orthorhombic Ge7Sn (space group Amm2); DFT (PBE); cell volume per atom 25.6 A^3/atom
orthorhombic WHf3O8 (space group Amm2); PET-OMat-S (machine-learned potential); modulus of rigidity (Hill average) 101.4 GPa; E_VRH 256.0 GPa; isotropic Poisson ratio (VRH) 0.262; vL (polycrystal) 5.435 km s⁻¹; transverse wave speed cT in a polycrystalline solid 3.086 km s⁻¹; θD from the mean sound velocity 459.1 K
trigonal ZnCdO2 (space group P3m1), (0001) biaxial strain, ε = +1.5%; revPBE; strain-induced change in total energy 3.051 meV atom⁻¹; mean in-plane stress σ∥ (positive = tensile) 1.963 GPa
Ti2TaNbRu4 (space group P4/mmm); DFT (r2SCAN); length of lattice vector a 4.405 Å; lattice parameter c 6.242 Å; mass density 10.61 g/cm³; mean nearest-neighbour distance 2.696 Å; shortest center-to-vertex distance in the Ti coordination polyhedron 2.692 Å; maximum first-shell Ti–neighbour separation r_max 2.706 Å
HfV3O8 (space group Pm); DFT (PBE); cell volume per atom 16.9 A^3/atom
Fe3Co (space group Cmmm), +1.5% uniaxial strain along [010]; SevenNet-l3i5 (machine-learned potential); strain-induced change in total energy 0.987 meV atom⁻¹; longitudinal stress in uniaxial tension (+) or compression (−) 2.015 GPa
epsilon-FeSi (space group P213), -1% biaxial strain in the (111) plane; DFT (r2SCAN); cell volume per atom 10.5 A^3/atom
TiWCo3Ni3 (space group Pmm2); DFT (PBE); mass density 10.39 g/cm³; mean nearest-neighbour distance 2.517 Å; length of lattice vector a 3.533 Å; b 3.607 Å; lattice parameter c 7.333 Å; mean Co-site bond distance (CN = 12) 2.545 Å
monoclinic Ag2Se (space group P21/c); DFT (r2SCAN); mass density 7.655 g/cm³; mean nearest-neighbour distance 2.663 Å; length of lattice vector a 7.382 Å; b 4.851 Å; lattice parameter c 7.626 Å; β angle of the conventional unit cell 110.5 deg [expt.: Ag2Se (P21/c): a = 4.296, b = 6.998 Å (nanostructure, powder XRD, on the paper's own axes); Ag2Se (P212121): density = 8.216 g/cm³ (288 K)]
tetragonal Ti3NiLa2O10 (space group I-4m2), (110) biaxial strain, ε = +3%; SevenNet-0 (machine-learned potential); cell volume per atom 12.9 A^3/atom
tetragonal Ta3CaBa2O9 (space group P4/mmm), in the Sr2CaTa3O9 lattice; DFT (PBEsol); mean nearest-neighbour distance 2.158 Å; mean Ba-site bond distance (CN = 12) 2.858 Å
monoclinic ZrS2 (space group P21/c), (001) biaxial strain, ε = +2.4%; GFN1-xTB (tight binding) (remark: doubtful); hole effective mass (harmonic mean over directions) 1.604 m_e